[r2SCAN] Au1 Sc1 Si1 [#216]: K_0 = 117 GPa
[r2SCAN+U] strontium manganite [#194]: K_0 = 161 GPa; vs measured: SrMnO3 (4-layer polytype, P63/mmc): bulk modulus 115.6 GPa (powder, synchrotron XRD in diamond anvil cell)
[r2SCAN+U+rVV10] CoAl3O4F4 [Pmm2]: K_0 = 84 GPa
[r2SCAN] rock-salt YN [Fm-3m]: K_0 = 170 GPa
[r2SCAN] Hf2 Hg1 Si1 Ta2 [#22]: K_0 = 171 GPa
[r2SCAN] bismuth metasilicate [#36]: K_0 = 75 GPa; vs measured: Bi2SiO5 (monoclinic ferroelectric, Cc): bulk modulus 69 GPa (300 K, high-pressure synchrotron powder XRD)
[r2SCAN] Nd2 Ni1 O6 Pt1 [#14]: K_0 = 183 GPa
[r2SCAN+U] Cs1 Fe1 O5 P1 [#2]: K_0 = 26 GPa
[r2SCAN+U] FeIn2AlO6 [P-6m2]: K_0 = 197 GPa
[r2SCAN] Co1 Mn3 Si4 [#146]: K_0 = 186 GPa
[r2SCAN+U] Ac1 Fe1 O6 Re1 Sr1 [#123]: K_0 = 178 GPa
[r2SCAN] Be2 N2 O1 Si1 [#119]: K_0 = 236 GPa
[r2SCAN+U] cubic nickel(II) oxide: K_0 = 212 GPa; vs measured: bulk modulus 199 GPa (bunsenite, 298 K, isothermal)
[r2SCAN+U] Fe4 Mo3 O15 [#143]: K_0 = 50 GPa
[r2SCAN+U] Cr1 O7 Rb1 V2 [#13]: K_0 = 70 GPa
[PBEsol] Re6MnB3 [P63mc]: K_0 = 359 GPa
[r2SCAN+rVV10] Fr5InTe4 [C2]: K_0 = 13 GPa
[r2SCAN] BaTi2Bi2 [I4/mmm]: K_0 = 43 GPa
[r2SCAN] C2 Os1 W3 [#187]: K_0 = 380 GPa
[r2SCAN] Co2 Pd1 [#164]: K_0 = 205 GPa
[r2SCAN+rVV10] Cu3 Ge10 Ni9 Si2 [#6]: K_0 = 132 GPa
[r2SCAN+rVV10] Sr2Mg3HgBi4 [C2/m]: K_0 = 38 GPa
[r2SCAN] Ga1 Li1 Mn2 [#216]: K_0 = 66 GPa
[r2SCAN+U] Fe1 O5 Sr1 V1 [#15]: K_0 = 102 GPa